Compound	Space group	Case	observed	Method	Remark	Result
Al5As2P3	R3m	-1.5% biaxial strain in the (0001) plane	-	DD-r2SCANH	-	calculated min. direct gap 3.256 eV
InV2C	P63/mmc, hexagonal	-	-	rMS-RPBEl	-	density of states within about 0.2 eV of the Fermi energy 0.643 states/eV per atom
half-Heusler TiIrAs	F-43m	-0.5% biaxial strain in the (001) plane	-	PBE0	-	calculated min. direct gap 2.260 eV
RuNb2	P-3m1, trigonal	pressure: 6 GPa	-	r2SCAN	-	volume change -2.467 %
MoHf2SiC4	P3m1, trigonal	[1-100] axis strained by +2.25%, remaining dimensions unchanged	-	AM05	-	density of states within about 0.2 eV of the Fermi energy 0.304 states/eV per atom; energy relative to the unstrained structure 5.788 meV per atom; uniaxial stress (tension positive) 5.857 GPa
Pb2SbI	R-3m, rhombohedral	-	-	HSE06	-	ΔEf -0.3 eV per atom
Au2Pd3La	P6/mmm, hexagonal	-	-	SCAN	doubtful: it includes the strain energy of another functional's geometry	ΔEf -0.7 eV per atom
Ni4AlCa	F-43m, cubic	-	-	LAK	-	cell volume per atom 14 Å3/atom
PbHfO3	Ima2	-	PbHfO3 (perovskite, Pbam): band gap = 3.4 eV (optical measurement)	optB88-vdW	-	calculated min. direct gap 2.428 eV
Cd3ZnSe3Te	Cm	+1.5% uniaxial strain along [100]	-	HSE06	-	d_max from Te to its first coordination shell 2.815 Å; mean strain normal to the load axis -0.499 %
Ge2N2O	Cc, monoclinic	-	Ge2N2O (phase not stated): refractive index = 1.8 (film, GeO2 layer nitrided by long ammonia anneal)	PBEsol	-	average high-frequency dielectric constant 4.326; long-wavelength index of refraction (isotropic average) 2.080
Mg5PdGa	P4/mmm	-	-	r2SCAN-L	-	cell volume per atom 20 Å3/atom